- AlSiCN in P3m1: SCAN cell volume per atom 10.4 Å³/atom
- tetragonal ordered In$_{0.8}$Ga$_{0.2}$As in #82: PBEsol0+SOC cell volume per atom 26.4 Å³/atom
- trigonal ordered AlP$_{0.5}$As$_{0.375}$Sb$_{0.125}$ in #156, -2.25% strain applied along the [11$\bar{2}$0] axis: r2SCAN+SOC cell volume per atom 22.1 Å³/atom
- orthorhombic ordered Mg$_{0.75}$Zn$_{0.25}$O in #65, pressurized to 4 GPa: AM05 cell volume per atom 9.3 Å³/atom
- tetragonal Mn$_2$As in #129: DFT-r2SCAN (remark: doubtful) cell volume per atom 15.7 Å³/atom [observed: volume 14.86 Å³/atom (diffraction)]
- cubic Cu$_2$Rh in #227: DFT-r2SCAN cell volume per atom 12.3 Å³/atom
- orthorhombic Co$_3$FeCa$_2$Si$_4$ in #21: DFT (LDA) cell volume per atom 14.3 Å³/atom
- cubic Cs$_2$Te in #225: DFT-r2SCAN cell volume per atom 60.1 Å³/atom
- Mo2CuRh in P4/mmm: BEEF-vdW cell volume per atom 14.5 Å³/atom
- Sc2AlN3 in P2/m: DFT (LDA) cell volume per atom 10.0 Å³/atom
- rhombohedral Ga$_3$Sr in #166: DFT-PBEsol cell volume per atom 22.9 Å³/atom
- hexagonal ZnPbSSe in #186: DFT (LDA) cell volume per atom 26.4 Å³/atom
- tetragonal AlAu in #129: DFT-HSE06 cell volume per atom 16.7 Å³/atom
- monoclinic Hf$_2$MgN in #12: PET-OMAD-S (machine-learned potential) cell volume per atom 16.7 Å³/atom
- cubic BaAsO$_3$ in #225: DFT-r2SCAN cell volume per atom 13.1 Å³/atom
- MgCd3Te4 in Amm2: SCAN+rVV10 cell volume per atom 34.1 Å³/atom
- tetragonal GaNiTi$_2$ in #123: DFT-r2SCAN cell volume per atom 14.3 Å³/atom
- tetragonal ZnSr$_4$S$_5$ in #139: DFT-PBEsol cell volume per atom 24.8 Å³/atom
- InAl2NSb2 in Cm: DFT-HSE06 cell volume per atom 23.0 Å³/atom
- tetragonal Cl in #87: rVV10 cell volume per atom 29.3 Å³/atom [observed: Cl (Cmce): volume 27.89 Å³/atom (55 K, diffraction)]
- Cs3RbLi2P2 in Pm, -3% uniaxial strain along [100]: PET-OMAD-S (machine-learned potential) cell volume per atom 32.7 Å³/atom
- NbIrCo2 in P4/mmm: DFT-r2SCAN cell volume per atom 12.8 Å³/atom
- rhombohedral MgSc$_2$S$_4$ in #160: SevenNet-l3i5 (machine-learned potential) cell volume per atom 22.8 Å³/atom [observed: MgSc2S4 (Fd-3m): volume 21.43 Å³/atom (diffraction)]
- Nb in Pm-3n: revTPSS cell volume per atom 18.4 Å³/atom [observed: Nb (Im-3m): volume 18.56 Å³/atom (diffraction)]